Computed values

formula & space group & system & functional & remark & result & measured \\
\hline
PtFe & #38 & - & r²SCAN & - & DOS near EF (about ±0.2 eV) 0.565 states/eV per atom; degree of spin polarisation around EF -46.70 %; largest local spin magnetic moment μ_spin 3.220 μ_B & PtFe (CuAuI type, P4/mmm): ordered moment = 2.8 μB (for Fe, 300 K, ordered, moment parallel to c, neutron diffraction) \\
Ga7AlAs2Sb6 & Pm & - & GGA-PBEsol & - & average volume per atom 27 A^3/atom & - \\
ReTe2 & #205 & - & LDA & doubtful: it includes the strain energy of another functional's geometry & ΔHf 0.2 eV atom⁻¹ & - \\
Ga2AlAs2Bi & P3m1 & - & GGA-PBEsol & without LO-TO splitting & highest optical phonon frequency at Γ 348 cm⁻¹ & - \\
TaKO3 & #221 & - & HSE06+BSE & - & n at 589 nm including e–h interaction 2.375 & refractive index = 2.2256 (single crystal, at 633 nm, refractive index at 1539 nm) \\
Mg4Ir3RhPt4Zn4 & P-43m & - & GGA-PBEsol & - & average volume per atom 14 A^3/atom & - \\
InHgPdPt & #47 & at 8 GPa & r²SCAN & - & DOS near EF (about ±0.2 eV) 0.398 states/eV per atom; avg. Fermi velocity vF 7.316 10⁵ m/s & - \\
ordered Cd0.6Hg0.4S0.8Te0.2 & #44 & - & revPBE0 & - & theoretical band-gap energy 1.4 eV & - \\
MnCoGe & P-62m & - & PET-OMat-S (machine-learned potential) & without LO-TO splitting & highest optical phonon frequency at Γ 310 cm⁻¹ & - \\
Al3Mn2Cu & #123 & - & PBEsol+SOC & - & magnetization M 0.7 Bohr magnetons per atom & - \\
Rb2ScSbTe4 & P2/m & - & r²SCAN & - & θD^el 194.0 K & - \\
ordered Mg0.25Cd0.75Se & #11 & - & MACE-MPA-0 (machine-learned potential) & - & ΔHf -0.7 eV atom⁻¹ & - \\
titanite-type CaGe2O5 & #15 & +2.4% biaxial strain in the (100) plane & r²SCAN & - & distance from O to its farthest first-shell neighbor 1.975 Å; perpendicular strain ε⊥ along the (100) normal -1.081 % & - \\
Ga2GeTe & #39 & - & GGA-PBEsol & - & average volume per atom 27 A^3/atom & - \\
Pt7ZrCa2P3 & #119 & - & r²SCAN & - & average volume per atom 17 A^3/atom & - \\
RuW3Ta4 & #69 & - & MACE-MPA-0 (machine-learned potential) & - & ΔHf -0.2 eV atom⁻¹ & - \\
AlCo3 & #123 & - & HSE03 & - & magnetization M 1.3 Bohr magnetons per atom & - \\
ZrNi2Sb2 & I4/mmm & - & r²SCAN & - & average volume per atom 18 A^3/atom & - \\
Fe3GeO4 & #121 & at 3 GPa & HSE06 & not the ground state & average volume per atom 13 A^3/atom & - \\
anticotunnite Li2O & - & +3% biaxial strain in the (100) plane & GLLB-SC & - & directionally averaged hole effective mass (harmonic mean) 1.844 mₑ & - \\
Bi2CdK2Rb2 & #166 & - & LDA & - & theoretical band-gap energy 0.2 eV & - \\
Sn2SeSO10 & #5 & at 4.5 GPa & HSE06 & - & theoretical band-gap energy 4.5 eV & - \\
ordered SrHf0.5Ti0.5O3 & #123 & at 10 GPa & HSE06 & - & volume strain εV -4.796 % & - \\
CdHg2Zn2S5 & R3m & at 8 GPa & HSE06 & - & theoretical lowest direct band-gap energy E_dir 1.403 eV; directionally averaged hole effective mass (harmonic mean) 0.404 mₑ & - \\
Ti2GeN & #166 & - & GGA-PBEsol & - & DOS near EF (about ±0.2 eV) 0.619 states/eV per atom; avg. Fermi velocity vF 4.096 10⁵ m/s; polycrystalline shear modulus in the Voigt-Reuss-Hill approximation 53.79 GPa; Young's modulus (Voigt–Reuss–Hill average) 146.2 GPa; second-order elastic constant C11 250.8 GPa; second-order elastic constant C12 139.1 GPa & - \\
AgBaNaGeS4 & #82 & on the lattice of NaBaAgSnS4 & HSE06 & - & me* 0.29 mₑ & - \\
RuCaAs & #129 & - & r2SCAN+D3(BJ) & - & DOS near EF (about ±0.2 eV) 0.682 states/eV per atom; polycrystalline shear modulus in the Voigt-Reuss-Hill approximation 49.08 GPa; Young's modulus (Voigt–Reuss–Hill average) 123.9 GPa; second-order elastic constant C11 184.3 GPa; second-order elastic constant C12 59.78 GPa; second-order elastic constant C13 61.83 GPa & - \\
Sn2GePb & P-6m2 & -1.6% biaxial strain in the (10-10) plane & r²SCAN & - & average volume per atom 33 A^3/atom & - \\
Sn2Pt2Y & #139 & - & HSE12 & - & DOS near EF (about ±0.2 eV) 0.343 states/eV per atom & - \\
In2Te3 & #36 & +1% biaxial strain in the (001) plane & rev-vdW-DF2 & - & theoretical band-gap energy 0.0 eV & unstrained In2Te3 (F-43m): band gap = 1.0 eV (298 K) \\
Sn3TaS7Te & #156 & - & r2SCAN+D3(BJ) & - & ΔHf -0.4 eV atom⁻¹ & - \\
SnGaInPt3La3 & #6 & - & HSE06 & - & theoretical band-gap energy 0.0 eV & - \\